At the DFT-r2SCAN level, the point defect Sn_Si (site 3 of 6) in ordered Ge0.25Si0.75 [P3m1] (site fraction 1/24) shows a computed widest gap near the Fermi level of 0.468 eV and a computed gap between filled and empty levels of 0.468 eV.

As measured, GaAgS2 (I-42d) has a band gap of 2.73 eV. At the rMGGAC level, chalcopyrite GaAgS2 (remark: doubtful: the run may have ended in a false, metastable or unconverged electronic or spin state) shows a computed widest gap near the Fermi level of 2.251 eV and a computed gap between filled and empty levels of 2.251 eV.

When undoped TaKO3 (cubic perovskite, Pm-3m) is measured, the band gap is 3.57 eV (electroreflectance). According to DFT-HSE06, the point defect Pt_Ta in cubic perovskite TaKO3 (site fraction 1/7) has a computed widest gap near the Fermi level of 2.897 eV, a computed gap between filled and empty levels of 0.566 eV, a net spin moment of the cell of 1 μB and a largest spin moment on one atom of 0.414 μB.

At the r2SCAN+D3(BJ) level, ZrAg2Cs2S3Se [P1] shows a computed widest gap near the Fermi level of 2.480 eV and a computed gap between filled and empty levels of 2.480 eV.

According to r2SCAN+rVV10, the point defect Pb_Ag in TaAg3SSe3 [R3m] (site fraction 1/12) has a computed widest gap near the Fermi level of 1.295 eV and a computed gap between filled and empty levels of 0.389 eV.

According to DFT-HSE06, the point defect P_Se in TlYSSe [P63mc] (site fraction 1/8) has a computed widest gap near the Fermi level of 1.699 eV and a computed gap between filled and empty levels of 0.000 eV.

At the MS1 level, Na3CrCl6 (sodium chromium chloride) [P-31c] shows a computed widest gap near the Fermi level of 3.244 eV and a computed gap between filled and empty levels of 3.244 eV.

According to DFT-HSE06, the point defect As_i^× in In7P2As2Sb3 [I-4m2] (28-atom supercell) has a computed widest gap near the Fermi level of 0.250 eV and a computed gap between filled and empty levels of 0.000 eV.

At the r2SCAN+rVV10 level, the point defect Pb_Sn (site 1 of 3) in ordered Sn0.3Ge0.1Si0.6 [Cm] (site fraction 1/9) shows a computed widest gap near the Fermi level of 0.251 eV and a computed gap between filled and empty levels of 0.251 eV.

Experimentally, undoped ZnAs2 (monoclinic, P21/c) has a band gap of 1.05 eV (exciton optical spectroscopy). According to DFT-r2SCAN, a neutral Zn vacancy in ZnAs2 [I4122] (24-atom cell) has a computed widest gap near the Fermi level of 0.869 eV and a computed gap between filled and empty levels of 0.000 eV.

In the lab, undoped HgO (Pnma) shows a band gap of 2.19 eV (photoconductivity). According to rVV10, the point defect H_O in hexagonal HgO (8.33% H substitution) has a computed widest gap near the Fermi level of 1.039 eV and a computed gap between filled and empty levels of 0.000 eV.

According to DFT-HSE06, RbGeVCl6 [P312] (remark: doubtful) has a computed widest gap near the Fermi level of 2.125 eV.